tin platinum sulfide SnPtS$_{4}$ (space group No. 10) by DFT-PBEsol => calculated band gap 0.6 eV
potassium zinc phosphide K$_{4}$ZnP$_{2}$ (space group No. 166), (11-20) face, 11.3 Å film by MACE-MPA-0 (machine-learned potential) => surface energy 0.3 J/m²
manganese chloride MnCl$_{3}$ (space group No. 153), isolated sheet, 1 layer by DFT-HSE06 (remark: not the ground state) => calculated band gap 2.0 eV
lanthanum bismuth oxide La$_{2}$BiO$_{2}$ (space group No. 139), (100) face, 6.1 Å film by DFT-r2SCAN => work function 2.8 eV
rock-salt BaS (space group No. 225) by DFT-r2SCAN => formation energy -2.4 eV per atom [observed: formation enthalpy -460 kJ/mol, or -2.384 eV/atom (298 K, tabulated standard enthalpy)]
rock-salt SrTe, Te-site Sb ($\mathrm{Sb_{Te}}$), 1 in 16 by DFT-PBE => lattice constant a 6.719 Å, mean distance from the doped site to its 6 nearest neighbours 3.349 Å, change in volume per atom 0.038 %
InGaAl2P3As (space group Cm) by DFT-r2SCAN => mean electronic relative permittivity 8.742, long-wavelength refractive index (mean over directions) 2.957
ordered Cd$_{0.5}$Hg$_{0.5}$Te (space group No. 115) by DFT (LDA) => volume 33 Å³ per atom
Mg-Ti-Ni-Bi compound MgTiNi$_{2}$Bi$_{2}$ (space group No. 160) by DFT-PBEsol => bulk modulus 97 GPa
MnP-type WP (space group Pnma), (001) surface, 12.5 Å film by DFT-PBE => mean distance to the nearest neighbour 2.462 Å, distance between the film's outermost nuclei 11.59 Å, shortest distance between two atoms 2.429 Å
Fe2Ni (space group I4/mmm), neutral N interstitial, 27-atom cell, Ni-rich by PET-OMat-S (machine-learned potential) => formation energy -0.1 eV
Sn$_{2}$GeSe$_{6}$ (space group No. 162), neutral Sn antisite on the Se site ($\mathrm{Sn_{Se}}$), 27-atom cell, from the pure elements by DFT (LDA) (remark: doubtful: it includes the strain energy of another functional's geometry) => formation energy -0.1 eV
magnesium tin bromide MgSn$_{2}$Br$_{6}$ (space group No. 162) by DFT-r2SCAN => formation energy -1.2 eV per atom
SrBiS$_{2}$F, neutral F monovacancy ($\mathrm{V_{F}}$) in a sheet, 20-atom cell, from the pure elements by DFT-PBEsol (remark: doubtful) => formation energy 4.8 eV
RhCo (space group P-6m2), neutral Rh vacancy, under +2% of biaxial strain in the (0001) plane, 36-atom cell by DFT-PBEsol => mean outward shift of the defect site's first shell of neighbours -0.040 Å, largest shift of a host atom 0.066 Å
magnesium iron oxide MgFeO$_{2}$ (space group No. 166), (11-20) face, 4.4 Å film by DFT-PBEsol => mean distance to the nearest neighbour 2.017 Å, distance between the film's outermost nuclei 2.896 Å, shortest distance between two atoms 1.994 Å
Mo-Ir compound MoIr (space group No. 166) by DFT-PBEsol => lattice constant a 2.731 Å, lattice constant c 13.56 Å, density 16.39 g/cm³, mean distance to the nearest neighbour 2.731 Å, shortest distance between two atoms 2.731 Å
lanthanum iron silicide LaFeSi (space group No. 129) by DFT-r2SCAN => volume 20 Å³ per atom
MoReS$_{3}$Se (space group No. 6), isolated sheet, 1 layer by DFT (LDA) (remark: doubtful) => work function 4.4 eV
thallium oxide Tl$_{2}$O (space group No. 166), isolated sheet, 2 layers by r2SCAN+D3(BJ) => calculated band gap 1.1 eV
ordered Sn$_{0.5}$Ge$_{0.5}$S$_{0.5}$Te$_{0.5}$ (space group No. 160), Te-site P ($\mathrm{P_{Te}}$), 1 in 7 by PET-OMat-S (machine-learned potential) => substitution energy 0.5 eV
ordered Hf$_{0.5}$Ti$_{0.5}$S$_{2}$ (space group No. 10), isolated sheet, 2 layers by SCAN => ionization potential 6.3 eV
ordered Sn$_{0.2}$Ge$_{0.4}$Si$_{0.4}$ (space group No. 8) by MACE-MPA-0 (machine-learned potential) => bulk modulus 67 GPa
PbSnSe$_{2}$Te (space group No. 160) by rVV10 => density of states within about 0.4 eV of the Fermi level 0.491 states/eV per atom